DFT results

MACE-MPA-0 (machine-learned potential) gives RuCoNiSi6 (space group I4mm) (remark: without LO-TO splitting) a top zone-centre optical mode of 360 cm^-1. SevenNet-l3i5 (machine-learned potential) predicts that GaAlAsSb (space group R3m) has a Voigt–Reuss–Hill shear modulus of 22.08 GPa, an isotropic Young's modulus in the Voigt–Reuss–Hill (VRH) scheme of 57.91 GPa, an elastic stiffness coefficient c11 of 78.32 GPa, an elastic stiffness coefficient c12 of 33.20 GPa, an elastic stiffness coefficient c13 of 35.92 GPa and an elastic stiffness coefficient c33 of 96.18 GPa. DFT-PBEsol gives YTaO4 (space group P-4m2) an E_form of -3.16 eV per atom. Measurements on YTaO4 (M' monoclinic, P2/c) find a formation enthalpy of -2067 kJ/mol (powder, 298 K, oxide melt solution calorimetry with literature oxide enthalpies). AM05 gives B2 TiAu a volume per atom of 16.6 Å^3/atom. In the lab, it shows a volume of 17.23 Å³/atom (diffraction). DFT-PBE predicts that HfNF (space group F-43m) has a calculated minimum direct energy gap of 4.059 eV. DFT-PBE predicts that In4Al4As7Sb (space group Pm) ((001) biaxial strain, ε∥ = +1%, ε⊥ = 0) has an E(ε) − E(0) of 2.082 meV per atom and an average in-plane stress (σxx + σyy)/2 (tensile > 0) of 1.202 GPa. HSE06@PBE predicts that InGaPAs (space group Cm) (biaxial ε∥ = -1.5%, (001) plane) has a calculated minimum direct energy gap of 0.844 eV. DFT-PBEsol predicts that InCu7O4 (space group P2/m) (at 2 GPa) has a longest O–X distance (X = first-shell neighbor) of 1.857 Å and a (V − V0)/V0 of -2.576 %. DFT-PBEsol gives Sn2PbSi (space group Pmm2) (+1.5% uniaxial strain along [010]) a lattice parameter a of 4.440 Å, a lattice constant b of 4.578 Å, a cell parameter along the c axis of 6.368 Å, a mass density of 6.065 g/cm³, a mean NN distance of 2.708 Å and a d_min(Pb–first shell) of 2.717 Å. rSCAN predicts that HfZr2N3 (space group I4/mmm) (biaxial ε∥ = +2%, (100) plane) (remark: doubtful: the k-mesh, or the interpolation on it, may be too coarse) has a DOS within ~0.2 eV of EF of 0.297 states/eV per atom. PBEsol+D3(BJ) predicts that CdIn2Se4 (space group I-42m) (biaxial ε∥ = +2.4%, (001) plane) has a volume per atom of 26.9 Å^3/atom. DFT-r2SCAN gives Ta5NbRu6 (space group C2/m) an E_form of -0.34 eV per atom.